First-principles data

- Ta5VSi4 (space group P4/m): DFT-r2SCAN formation enthalpy -0.58 eV per atom
- Ra2SH2 (space group I4/mmm, no. 139): DFT-HSE06 theoretical VBM–CBM gap 3.21 eV
- Ga7P2N4Sb (space group R3m, no. 160): DFT-r2SCAN atomic volume 16.2 Å³/atom
- SrCl2 (space group P-3m1): vdW-DF3-opt1 relative total energy (P63/mmc phase taken as zero) -36.33 meV/atom
- Cd2SnS3 (space group Immm, no. 71): DFT-PBEsol near-Fermi-level density of states (DOS, window half-width ≈ 0.4 eV) 0.129 states/eV per atom
- PdCu4 (space group P42/m, no. 84): PET-MAD-S 1.6 (machine-learned potential) atomic volume 12.2 Å³/atom; vs experimental value: volume = 12.44 Å³/atom (diffraction)
- YRu3AlSb (space group P-6m2, no. 187): DFT-HSE06 DOS spin polarization near EF -15.50 %, highest spin moment of any atom 0.499 Bohr magnetons
- Sr6Ca6SnSi5 (space group P-6): DFT-PBEsol (remark: doubtful: the k-points may have missed a band edge, or a crossing of bands) theoretical smallest valence-to-conduction band gap at the same k-point 0.192 eV
- W4ReMo3Sn4 (space group Amm2), +1.5% biaxial strain in the (100) plane: SCAN+rVV10 near-Fermi-level density of states (DOS, window half-width ≈ 0.4 eV) 0.410 states/eV per atom
- AgNiF4 (space group P21/c, no. 14), spins up-up-down-down: DFT-HSE06 magnetization M 0.00 Bohr magnetons per atom
- Cu5Al4 (space group I4/mmm, no. 139), -1% uniaxial strain along [100]: DFT-r2SCAN theoretical VBM–CBM gap 0.00 eV
- CoPdNi4 (space group C2/m, no. 12): EAM (force field) Hill-averaged shear modulus GH 65.34 GPa, Young's modulus (Voigt–Reuss–Hill average) 173.4 GPa, νH 0.327, isotropic aggregate VP 5.178 km/s, polycrystalline transverse sound velocity 2.626 km/s, Debye temperature from elastic constants 386.1 K
- Ag4Au5Pd (space group P2/m, no. 10): DFT-PBEsol (remark: without LO-TO splitting) highest phonon wavenumber at q = 0 (without LO–TO splitting) 174 cm^-1
- BaTeSe2 (space group P4mm): DFT-PBEsol formation enthalpy -1.07 eV per atom
- PtCuAl2 (space group Cmme, no. 67): DFT-HSE06 (remark: without LO-TO splitting) highest phonon wavenumber at q = 0 (without LO–TO splitting) 401 cm^-1
- In3Te4 (space group R-3m), -0.8% uniaxial strain along [1-100]: rVV10 near-Fermi-level density of states (DOS, window half-width ≈ 0.2 eV) 0.263 states/eV per atom, energy difference ΔE with respect to the unstrained lattice 0.327 meV/atom, tension-positive uniaxial stress -0.402 GPa
- InH3 (space group R-3c, no. 167), at 10 GPa: AM05 near-Fermi-level density of states (DOS, window half-width ≈ 0.2 eV) 0.053 states/eV per atom
- Tl2CuMnCl6 (space group C2/m, no. 12), spins parallel: DFT-PBEsol unit-cell edge length a 11.77 Å, lattice parameter b 6.803 Å, unit-cell edge length c 6.803 Å, calculated density 5.531 g cm⁻³, average nearest-neighbor distance 2.589 Å
- LuFeSi (space group Pnma, no. 62): PET-OMat-S (machine-learned potential) Hill-averaged shear modulus GH 65.05 GPa, Young's modulus (Voigt–Reuss–Hill average) 165.8 GPa, νH 0.274, isotropic aggregate VP 4.807 km/s, polycrystalline transverse sound velocity 2.682 km/s, Debye temperature from elastic constants 353.9 K
- Cd7STe6 (space group R3m, no. 160), +0.5% biaxial strain in the (0001) plane: PET-OMAD-S (machine-learned potential) energy difference ΔE with respect to the unstrained lattice 0.328 meV/atom, half-trace of the in-plane stress tensor (compression negative) 0.332 GPa
- B2PAs (space group R3m, no. 160), +1.2% biaxial strain in the (10-10) plane: DFT-PBEsol lowest Γ-point phonon frequency excluding acoustic modes (imaginary reported as negative) 177.8 cm^-1, average high-frequency dielectric constant 9.675, isotropically averaged refractive index n(λ → ∞) 3.110
- Xe (space group Im-3m, no. 229), +3.6% shear strain between [001] and [110]: CHGNet 0.3.0+D3(BJ) (machine-learned potential) energy difference ΔE with respect to the unstrained lattice 0.262 meV/atom, shear stress τ 0.018 GPa
- Ti3Pt4Bi4 (space group I-42m, no. 121): DFT (LDA) (remark: doubtful: the gap is so narrow that the bands may be inverted) effective mass of electrons 0.39 m_0
- Sc4Pt3In (space group R-3m, no. 166): r2SCAN+rVV10 formation enthalpy -1.11 eV per atom